First-principles data

Crystal  Space group  System  experiment  Theory  Result
ordered Mg₀.₅Cd₀.₅F₂  Cmmm, orthorhombic  ε_biax = +1.5% in the (010) plane  -  DFT-PBEsol  a-axis lattice constant 7.060 angstrom; lattice constant b 6.919 angstrom; c-axis length 3.290 angstrom; density 4.396 g/cm^3; avg. NN distance r_NN 2.061 angstrom; shortest bond length from Mg to its first coordination sphere 2.009 angstrom
VPtTe₄  P2/m, monoclinic  ε_biax = +1.2% in the (001) plane  -  DFT-PBEsol  a-axis lattice constant 5.769 angstrom; lattice constant b 3.874 angstrom; c-axis length 6.759 angstrom; density 8.316 g/cm^3; avg. NN distance r_NN 2.688 angstrom; shortest bond length from V to its first coordination sphere 2.679 angstrom
BaPbOS  R3m  -1% uniaxial strain along [0001]  -  DFT-PBE  a-axis lattice constant 4.130 angstrom; c-axis length 20.26 angstrom; density 6.533 g/cm^3; avg. NN distance r_NN 2.770 angstrom; shortest bond length from Pb to its first coordination sphere 2.880 angstrom; longest Pb bond length in the first coordination shell 2.941 angstrom
GeHf5N8  I-4  +1% biaxial strain in the (001) plane  -  DFT-PBE  a-axis lattice constant 7.565 angstrom; c-axis length 6.624 angstrom; density 9.437 g/cm^3; avg. NN distance r_NN 1.984 angstrom; shortest bond length from N to its first coordination sphere 1.915 angstrom; longest N bond length in the first coordination shell 2.260 angstrom
ordered Si₀.₅Ge₀.₅  Cm, monoclinic  uniaxially strained by -1.5% along [100]  -  DFT (LDA)  a-axis lattice constant 14.26 angstrom; lattice constant b 3.895 angstrom; c-axis length 9.329 angstrom; density 4.031 g/cm^3; avg. NN distance r_NN 2.358 angstrom; shortest bond length from Si to its first coordination sphere 2.332 angstrom
NiAs-type MoN  P63/mmc  -2.25% biaxial strain in the (11-20) plane  unstrained MoN (hexagonal): density = 9.18 g/cm³ (theoretical density)  DFT-PBE  a-axis lattice constant 2.827 angstrom; c-axis length 5.557 angstrom; density 9.312 g/cm^3; avg. NN distance r_NN 2.151 angstrom; shortest bond length from Mo to its first coordination sphere 2.151 angstrom; longest Mo bond length in the first coordination shell 2.159 angstrom
dyscrasite (Ag₃Sb)  Pmm2, orthorhombic  -  a = 2.979, b = 4.813, c = 5.215 Å (diffraction, on the paper's own axes), density = 9.74 g/cm³ (dyscrasite)  DFT-r2SCAN  a-axis lattice constant 3.189 angstrom; lattice constant b 4.712 angstrom; c-axis length 5.239 angstrom; density 9.393 g/cm^3; avg. NN distance r_NN 2.922 angstrom; shortest bond length from Ag to its first coordination sphere 2.898 angstrom
Li₂MnO₂  P3̄m1, trigonal  -  a = 3.195, c = 5.303 Å (diffraction)  DFT-PBEsol  a-axis lattice constant 3.169 angstrom; c-axis length 5.234 angstrom; density 3.678 g/cm^3; avg. NN distance r_NN 1.997 angstrom
MgBi₂TiO₆  R3̄, rhombohedral  ε_biax = -3% in the (0001) plane  -  DFT-PBEsol  a-axis lattice constant 5.467 angstrom; c-axis length 13.56 angstrom; density 8.320 g/cm^3; avg. NN distance r_NN 2.029 angstrom; shortest bond length from Ti to its first coordination sphere 1.944 angstrom; longest Ti bond length in the first coordination shell 1.944 angstrom
Zr₆Co₁₆Ga₆Al  Fm3̄m, cubic  -  -  DFT-PBE  a-axis lattice constant 11.65 angstrom
tetragonal CsSnI₃  -  -  a = 8.718, c = 6.191 Å (tetragonal perovskite, 350 K)  DFT-r2SCAN  a-axis lattice constant 8.672 angstrom; c-axis length 6.336 angstrom; density 4.407 g/cm^3; avg. NN distance r_NN 3.311 angstrom
Ga₂BC₂  I4/mmm, tetragonal  -  -  DFT-PBEsol  a-axis lattice constant 3.265 angstrom; c-axis length 10.21 angstrom; density 5.321 g/cm^3